- In4AlSb5 [Imm2]: PET-OMAD-S (machine-learned potential) atomic volume 33.4 Å3/atom
- MnCoPtNi9 [P4mm]: DFT (PBEsol) density 10.55 g/cm^3, average nearest-neighbor distance ⟨d<sub>NN</sub>⟩ 2.459 Å, cell parameter a 3.529 Å, unit-cell parameter c 10.58 Å, mean Co-site bond distance (CN = 12) 2.458 Å
- W3Co3GeSi2 [P-62m]: revTPSS (remark: doubtful: it includes the strain energy of another functional's geometry) ΔH<sub>f</sub> -0.26 eV/atom
- Hf3S5Se, sheet, -0.75% biaxial strain in its plane: DFT (PBEsol) hole effective mass (harmonic mean over directions) 0.226 m0, E<sub>strain</sub> 1.435 meV atom⁻¹, average in-plane stress (tensile positive) -0.753 N/m
- SnSiO<sub>4</sub> [P2<sub>1</sub>], -0.8% (100) biaxial strain: MACE-MPA-0 (machine-learned potential) E<sub>strain</sub> 0.344 meV atom⁻¹, mean in-plane stress (negative in compression) -0.370 GPa
- epsilon-FeSi [P2<sub>1</sub>3]: MACE-MPA-0 (machine-learned potential) ΔH<sub>f</sub> -0.51 eV/atom [experiment: formation enthalpy -80.3 kJ/mol (298 K)]
- MgHfAs<sub>2</sub> [I-42d]: DFT (PBE) second-order elastic constant C<sub>33</sub> 63.55 GPa, second-order elastic constant C<sub>44</sub> 15.36 GPa, VRH Poisson's ratio 0.392, polycrystalline P-wave velocity 3.650 km/s, polycrystalline shear wave velocity 1.537 km/s, Debye temperature from elastic wave velocities 170.5 K
- ferroelectric LiNbO3 [R3c], +2.25% shear strain between [1-100] and [0001]: HSE06@PBE calculated band gap E<sub>g</sub> 5.41 eV [experiment: unstrained LiNbO3 (R3c): optical gap 3.81 eV (optical absorption)]